Computed values

| formula | symmetry | case | experiment | functional | volume [Å³/atom] |
|---|---|---|---|---|---|
| Mn6MgInC2 | Fm-3m | without spin polarization | - | DFT-PBEsol | 11.1 |
| GaY2BSb4 | Pm | - | - | PET-MAD-S 1.6 (machine-learned potential) | 27.3 |
| TiAl2 | Cmmm | -3.6% biaxial strain in the (001) plane | unstrained TiAl2 (Cmmm): volume = 16.09 Å³/atom (diffraction) | DFT-PBE | 15.2 |
| Al4TeSe2S | P3m1 | - | - | PET-MAD-S 1.6+D3(BJ) (machine-learned potential) | 25.4 |
| orthorhombic ZnGeN2 | - | (001)-plane biaxial strain: +1.5% | unstrained ZnGeN2 (Pna21): volume = 11.40 Å³/atom (diffraction) | PET-OMAD-S (machine-learned potential) | 11.6 |
| Sb4Se3Te3 | P2/m | - | - | PBE+D3(BJ) | 28.9 |
| fcc Al | - | - | volume = 16.41 Å³/atom (diffraction) | revPBE+D3(BJ) | 15.1 |
| ZnPb3 | Fm-3m | - | - | MACE-MPA-0 (machine-learned potential) | 28.9 |
| rock-salt HfC | Fm-3m | uniaxially strained by +1.5% along [001] | - | AM05 | 12.4 |
| GaAl2N3 | Pm | uniaxially strained by -0.5% along [010] | - | PET-MAD-S 1.6 (machine-learned potential) | 10.7 |
| MgCd3Te4 | P3m1 | +2% uniaxial strain along [11-20] | - | MACE-MPA-0 (machine-learned potential) | 36.6 |
| ZrGe3Si2N8 | C2 | (001)-plane biaxial strain: +3% | - | PET-OMAD-S (machine-learned potential) | 11.7 |
| BaCaTi2O6 | Fm-3m | -2.4% biaxial strain in the (001) plane | - | rigid-ion Morse (force field) | 11.9 |
| BiAlO3 | R3m | uniaxially strained by -0.75% along [11-20] | - | PW91 | 11.4 |
| Ti5RuAl10 | P4mm | - | - | PET-OMat-S (machine-learned potential) | 15.7 |
| Bi2TaSbO8 | Cm | (010)-plane biaxial strain: +0.75% | - | DFT-PBEsol | 13.8 |